Simulation summary

At the DFT (r2SCAN) level, WNb2Mo4 (R3m) shows a formation energy of 0.35 eV per atom.

At the HSE06+D3(BJ) level, C34H20F4O2 (P-1) (at 1.5 GPa) shows a theoretical direct gap E_g,dir of 1.628 eV.

At the HISS level, MgCdRh8Zn4Sn2 (I4/mmm) shows a mean atomic volume of 14.4 Å^3/atom.

At the hybrid DFT (HSE06) level, Pd3S (Cmcm) (-1.5% [100] uniaxial strain) shows an electronic DOS in a window of about ±0.2 eV centered on the Fermi energy of 0.183 states/eV per atom, an E_strain of 1.447 meV per atom and a uniaxial tensile stress (negative in compression) of -2.002 GPa.

According to DFT (PBEsol), Ir3PtPd3Al (C2/c) has a lowest Γ-point phonon frequency excluding acoustic modes (imaginary reported as negative) of 68.18 cm-1.

At the hybrid DFT (HSE06) level, CeIrAl4Ga2 (P4/mmm) (+4.5% [110]/[001] shear strain) shows an electronic DOS in a window of about ±0.2 eV centered on the Fermi energy of 0.353 states/eV per atom, an E_strain of 8.357 meV per atom and a shear stress component of 3.271 GPa.

According to hybrid DFT (HSE06), Ca2MnBr6 (R-3) has a largest atomic spin magnetic moment of 4.569 Bohr magnetons.

According to DFT (r2SCAN), dichromium boride (Fddd) (+1.5% [100] uniaxial strain) has a longest B–X distance (X = first-shell neighbor) of 2.214 Å and an average transverse strain of -0.316 %.

According to mBJ, ZrSeTe (I212121) has a photon energy at which the absorption coefficient reaches 10 μm⁻¹ of 2.018 eV, an optical reflectance for 589 nm light of 30.38 %, a real refractive index (589 nm) of 3.361, an Im(ñ) at 589 nm of 0.539, a real refractive index (193 nm) of 1.273 and an Im(ñ) at 193 nm of 1.175.

At the vdW-DF2 level, V2Mo2Se3Te5 (Cm) (under an applied pressure of 8 GPa) shows an electronic DOS in a window of about ±0.4 eV centered on the Fermi energy of 0.607 states/eV per atom.

According to DFT (PBEsol), MgSn2Sb2 (R-3m) (on the lattice of MgSn2As2) has an electronic DOS in a window of about ±0.2 eV centered on the Fermi energy of 0.289 states/eV per atom, a G_VRH of 34.42 GPa, a Hill Young's modulus E_H of 92.09 GPa, a stiffness matrix element C11 of 145.4 GPa, a stiffness matrix element C12 of 60.58 GPa and a stiffness matrix element C13 of 82.50 GPa.

At the PET-OMat-S (machine-learned potential) level, Co4GeSi (P4/mmm) shows a mean atomic volume of 12.8 Å^3/atom.

At the DFT (r2SCAN) level, Y2CuAgSe4 (Pm) (under biaxial strain of +2.4% in the (001) plane) shows a mean atomic volume of 25.4 Å^3/atom.

At the rev-vdW-DF2 level, Hf2ZrSnS8 (P1) (under an applied pressure of 1 GPa) shows a reciprocal of the direction-averaged inverse hole effective mass of 0.584 m₀.

At the TM level, Ti4SnC2Se (P-6m2) (at 10 GPa) shows an electronic DOS in a window of about ±0.2 eV centered on the Fermi energy of 0.395 states/eV per atom.

According to PBE+U, Y4Fe2TiO10 (I4/mmm) has a mean atomic volume of 12.2 Å^3/atom.

At the DFT-LDA level, Mg2Sc6O (Fm-3m) (under an applied pressure of 1.5 GPa) shows a theoretical VBM–CBM gap of 0.00 eV.

According to hybrid DFT (HSE06), NaTmSe2 (R-3m) has a net spin moment of 0.50 μ_B/atom.

According to DFT (r2SCAN), LaIrSi (P213) (at 2 GPa) has an electronic DOS in a window of about ±0.4 eV centered on the Fermi energy of 0.351 states/eV per atom.

According to DFT (r2SCAN), cubic perovskite BaFeO3 (remark: doubtful) has a spin polarization ratio near the Fermi energy of 70.95 %.

At the GAM level, Mg2ScNi9 (R-3m) (ε_biax = +2% in the (0001) plane, all other strains zero) shows an electronic DOS in a window of about ±0.4 eV centered on the Fermi energy of 1.079 states/eV per atom, a spin polarization ratio near the Fermi energy of -46.09 % and a largest atomic spin magnetic moment of 0.410 Bohr magnetons.

According to SevenNet-l3i5+D3(BJ) (machine-learned potential), C20H46N2O2Zn2 (P-1) has a formation energy of -0.22 eV per atom.

At the WC level, AgBSe2 (C2/c) (remark: doubtful: it includes the strain energy of another functional's geometry) shows a formation energy of -0.02 eV per atom.

At the r²SCAN+D3(BJ) level, C22H18B2 (P21/c) (remark: doubtful: the cell isn't fully relaxed) shows a mean atomic volume of 9.0 Å^3/atom. Experiment gives it a volume of 9.31 Å³/atom (108 K, diffraction).

At the vdW-DF3-opt1 level, LaCuGe (P-6m2) (+1.5% biaxial strain in the (0001) plane) shows a mean atomic volume of 21.7 Å^3/atom.

According to AM05, RuCo3GeSi3 (R3) has a theoretical VBM–CBM gap of 0.00 eV.

According to BEEF-vdW, Hf3FeCo2 (P-3m1) has a net spin moment of 0.33 μ_B/atom.

According to DFT (PBEsol), La2TaNbO8 (C2) (-2.25% biaxial strain in the (100) plane) has a cell parameter a of 7.160 Å, a unit-cell parameter b of 11.12 Å, a length of lattice vector c of 5.013 Å, a calculated density of 7.155 g cm⁻³, a mean distance to the closest neighbouring atom of 1.976 Å and a minimum first-shell coordination distance d_min of O of 1.852 Å.

At the DFT (r2SCAN) level, Nb16CuPt (Cmmm) (under biaxial strain of +2.4% in the (010) plane) shows a mean atomic volume of 17.8 Å^3/atom.

At the DFT-LDA level, MgZnSi2O6 (P3m1) (remark: doubtful: it includes the strain energy of another functional's geometry) shows a formation energy of -2.33 eV per atom.

According to DFT (r2SCAN), Ga3Al2N4Sb (Cm) (under biaxial strain of +2% in the (001) plane) has an electronic DOS in a window of about ±0.2 eV centered on the Fermi energy of 0.184 states/eV per atom.

At the DFT-LDA level, Pt2GeSi (Pmma) shows a theoretical VBM–CBM gap of 0.00 eV.